Computed values

Bi<sub>2</sub>Pb<sub>2</sub>Sr (Cmcm, orthorhombic)
functional: r²SCAN+rVV10
average volume per atom: 32.5 Å^3/atom

magnesium indium telluride (MgIn<sub>2</sub>Te<sub>4</sub>) (I-4, tetragonal)
functional: r²SCAN+rVV10
average volume per atom: 35.3 Å^3/atom

ThB<sub>2</sub>O<sub>5</sub> (P2<sub>1</sub>/c, monoclinic)
functional: r2SCAN
average volume per atom: 10.1 Å^3/atom
experiment: ThB2O5 (C2/c): volume 12.59 Å³/atom (diffraction)

ZnBeP<sub>4</sub> (P4<sub>3</sub>, tetragonal)
functional: r2SCAN
average volume per atom: 18.0 Å^3/atom

VNb<sub>32</sub>Ba<sub>3</sub>O<sub>56</sub> (P1, triclinic)
functional: r2SCAN
average volume per atom: 12.5 Å^3/atom

Au<sub>2</sub>PdSe (Cmcm, orthorhombic)
functional: r2SCAN
average volume per atom: 18.5 Å^3/atom

RbCuU2V2O12 (P21/c)
functional: r2SCAN
average volume per atom: 18.7 Å^3/atom

TlSi9 (R-3m), no spin
functional: r²SCAN+rVV10
average volume per atom: 21.2 Å^3/atom

Rh5Cd2B2As (P4/mbm)
functional: LDA
average volume per atom: 12.8 Å^3/atom

AlCr<sub>4</sub>B<sub>5</sub> (Cmcm, orthorhombic)
functional: r2SCAN
average volume per atom: 8.7 Å^3/atom

Zr4O3 (R-3m)
functional: r2SCAN
average volume per atom: 15.7 Å^3/atom

ordered ReTe<sub>0.75</sub>S<sub>1.25</sub> (R3m, rhombohedral)
functional: r²SCAN+rVV10
average volume per atom: 20.4 Å^3/atom

MgBeB8 (Pmn21)
functional: r2SCAN
average volume per atom: 8.8 Å^3/atom

Tl3Ga9O2S13 (P-6)
functional: r2SCAN
average volume per atom: 22.2 Å^3/atom

ordered Ba<sub>0.5</sub>Sr<sub>1.5</sub>Ge (P2<sub>1</sub>/m, monoclinic)
functional: r2SCAN
average volume per atom: 35.1 Å^3/atom

Lu3Si2 (P4/mbm)
functional: r2SCAN
average volume per atom: 21.6 Å^3/atom

WLaCaLiO<sub>6</sub> (P-1, triclinic)
functional: r2SCAN
average volume per atom: 12.2 Å^3/atom

half-Heusler TiCoSb (F-43m)
functional: r2SCAN
average volume per atom: 16.7 Å^3/atom

UY<sub>3</sub>Ge<sub>3</sub> (R3c, rhombohedral)
functional: r2SCAN
average volume per atom: 25.0 Å^3/atom

Ag<sub>2</sub>LiSbS<sub>4</sub> (I-4, tetragonal)
functional: r²SCAN+rVV10
average volume per atom: 22.9 Å^3/atom

BiRhSn11Ge3O32 (Fmm2)
functional: HSE06
average volume per atom: 11.5 Å^3/atom

NbBaSiN (P4/nmm, tetragonal)
functional: r2SCAN
average volume per atom: 23.3 Å^3/atom

W<sub>9</sub>Sc<sub>7</sub>C<sub>16</sub> (R-3m, rhombohedral)
functional: r2SCAN
average volume per atom: 11.0 Å^3/atom

Pt<sub>3</sub>Ho<sub>7</sub> (P6<sub>3</sub>mc, hexagonal)
functional: r2SCAN
average volume per atom: 25.9 Å^3/atom